First-principles data

M05-2X run on orthorhombic AgCNS (space group Pnnm), (001) plane strained biaxially by -3%, remaining dimensions unchanged finished: calculated Eg = 6.1 eV [measured: AgCNS (C2/c): band gap 3.4 eV (powder, nanostructure, diffuse reflectance)]
HSE12s run on Sr2IrH5 (space group I4mm) finished: calculated Eg = 1.1 eV
rev-vdW-DF2 run on hafnium titanium nitride (HfTiN2) (space group R-3m) finished: calculated Eg = 0.0 eV
PBEsol+DMFT run on CoSbS (space group Pmn21), with the lattice vectors of CoAsS finished: calculated Eg = 0.0 eV [measured: unstrained CoSbS (Pbca): band gap 0.62 eV (single crystal, 10 K, absorption edge in optical conductivity)]